First-principles data

A Sb substitutional on In in indium(II) telluride (InTe) [Fm-3m] (x_Sb = 12.5%) was studied in r2SCAN meta-GGA (remark: doubtful: the k-mesh, or the interpolation on it, may be too coarse), where its density of states within about 0.4 eV of the Fermi level equals 0.435 states/eV per atom.
A neutral S vacancy (4-fold site) in PdU2S4 [Fdd2] (supercell size: 28 atoms, reference: pure elements) was studied in PET-OMat-S+D3(BJ) (machine-learned potential), where its defect formation energy equals 3.92 eV.
A Re substitutional on Pd in atokite (SnPd3) (1 in every 24 substituted) was studied in r2SCAN meta-GGA, where its substitution energy equals 2.81 eV.
A Mg substitutional on Ag in Cu6AgIr [P4/mmm] (1 in every 4 substituted) was studied in HSE06 hybrid DFT, where its substitution energy equals -0.54 eV.
Sr4SiGeO8 [Cmmm] was studied in HSE06 hybrid DFT, where its density equals 5.512 g/cm³, its mean distance to the nearest neighbour equals 2.037 Å, its lattice constant a equals 5.326 Å, its lattice constant b equals 12.30 Å, its lattice constant c equals 5.326 Å and its mean distance from Si to its 6 nearest neighbours equals 1.824 Å.
Within DFT (PBEsol), potassium lanthanum sulfide (KLaS2) [R-3m] is found to have a calculated widest gap near the Fermi level of 2.543 eV and a calculated gap between filled and empty levels of 2.543 eV. Experiment gives KLaS2 (R-3m) a band gap of 3.82 eV (doped, band edge in photoluminescence excitation).
A (11-20) slab of NiRu2Mo3 [P-6m2] (t_film = 5.4 Å) was studied in r2SCAN meta-GGA, where its mean distance to the nearest neighbour equals 2.510 Å, its distance between the film's outermost nuclei equals 3.943 Å and its shortest distance between two atoms equals 2.362 Å.
A (10-10) film of Y3PTe2 (about 11 Å thick (on the ordered crystal's own axes), with Se for the outermost Te) was studied in r2SCAN meta-GGA, where its density of states within about 0.2 eV of the Fermi level equals 0.490 states/eV per atom.
Within HSE06 hybrid DFT, a slab model of the (100) surface of In3Zr (thickness ≈ 11 Å, Mg substituted for the outermost In) is found to have a work function of 3.87 eV.
The (001) surface of Rh2WO6 [P42/mnm] (4.5 Å film) was studied in PBEsol+DMFT, where its largest lasting moment of a d shell in the paramagnet equals 0.037 μB and its largest instantaneous moment of a d shell equals 1.040 μB.
Within EV93, InNiO3 [R3c] is found to have a net moment of 0.20 μB/atom.
Within optB88-vdW, a Sb substitutional on Al in CsCl-type ruthenium monoaluminide (x_Sb = 25%) is found to have a density of states within about 0.4 eV of the Fermi level of 0.481 states/eV per atom.
Ga2AlInP3As [Pm] was studied in PET-OMat-S (machine-learned potential), where its transverse speed of sound in a polycrystal equals 3.131 km/s and its elastic Debye temperature equals 364.8 K.
A B substitutional on C in Nb3SiC [Cmcm] (1 in every 6 substituted) was studied in DFT-LDA, where its density of states within about 0.4 eV of the Fermi level equals 0.432 states/eV per atom.
Within r2SCAN meta-GGA, a N substitutional on O in infinite-layer CuCaO2 (1 in every 16 substituted) is found to have a substitution energy of 4.63 eV.
A neutral Nb vacancy in NbTa5C6 [P-3m1] (supercell size: 48 atoms, reference: pure elements) was studied in DFT (PBEsol), where its defect formation energy equals 4.86 eV.